Simulation summary

We ran PW91 on NiAuSn8 intermetallic in C222, #21 and found that its calculated band-gap energy is 0.00 eV.
We ran SevenNet-0 (machine-learned potential) on ZrSi3O8 in R3m, #160 and found that its heat of formation is -2.86 eV atom⁻¹.
We ran DFT-LDA on ScGa2N3 in P3m1 and found that its V/N is 12.0 Å³/atom.
When LaZnPO in P4/nmm, #129 (biaxial ε_∥ = -0.5%, (100) plane) is calculated with HSE06@PBE, the calculated band-gap energy is 1.43 eV. Experimentally, unstrained LaZnPO (P4/nmm) has a band gap of 1.5 eV (approximate).
We ran PBE+D3(BJ) on PbSiP2 in R3m, #160 (biaxial ε_∥ = -1.6%, (0001) plane) and found that its V/N is 24.7 Å³/atom.
When KZnF3 fluoroperovskite (uniaxial [001] strain of -1.6%) is calculated with r²SCAN, the lowest q = 0 optical phonon frequency ν_opt (minus sign if imaginary) is 133.8 1/cm, the direction-averaged optical dielectric constant is 2.274, the directionally averaged long-wavelength refractive index is 1.508 and the birefringence n_∥ − n_⊥ relative to the optic axis is -0.001. As measured, unstrained KZnF3 (Pm-3m) has an electronic permittivity of 2.17 (single crystal, infrared reflectivity at room temperature) and a refractive index of 1.53 (at 589 nm).
When Cd6ZnSTe6 in Cm, #8 is calculated with GGA-PBEsol, the hole effective mass (harmonic mean over directions) is 0.145 m₀.
We ran GGA-PBEsol on BiSbO4 in P21/c, #14 (biaxial ε_∥ = -1.5%, (001) plane) and found that its hole effective mass (harmonic mean over directions) is 1.150 m₀, its energy relative to the unstrained structure is 2.943 meV/atom and its mean in-plane stress σ_∥ (positive = tensile) is -1.790 GPa.
When Mg2Hg2SeTe3 in Pmm2, #25 is calculated with SevenNet-0 (machine-learned potential), the V/N is 33.9 Å³/atom.
When Zn4S3Se in P3m1, #156 is calculated with GLLB-SC, the m_e* is 0.19 m₀.
When magnesium zinc oxide (MgZnO2) in P3m1, #156 is calculated with GGA-PBEsol, the V/N is 11.9 Å³/atom.
We ran DFT-LDA on indium gallium aluminum nitride (InGaAl4N6) in P3m1, #156 and found that its calculated band-gap energy is 1.53 eV.
When AuZn2Sn2 in Ccc2 (+1.5% uniaxial strain along [010], other dimensions held) is calculated with PBE+D3(BJ), the electronic DOS in a window of about ±0.2 eV centered on the Fermi energy is 0.392 states/eV per atom.
When trigonal Te in P3121 is calculated with r²SCAN (remark: doubtful: it relaxed to a cell whose proportions differ from the given one's by over 8%), the calculated band-gap energy is 0.52 eV. As measured, it has a band gap of 0.33 eV (hexagonal).
We ran MACE-MPA-0 (machine-learned potential) on Sb4Ga3As7 in R3m, #160 and found that its heat of formation is -0.07 eV atom⁻¹.
When TiFe in Pm-3m (+3.6% biaxial strain in the (001) plane) is calculated with PET-OMat-S (machine-learned potential) (remark: without LO-TO splitting), the top zone-centre optical mode is 208 1/cm.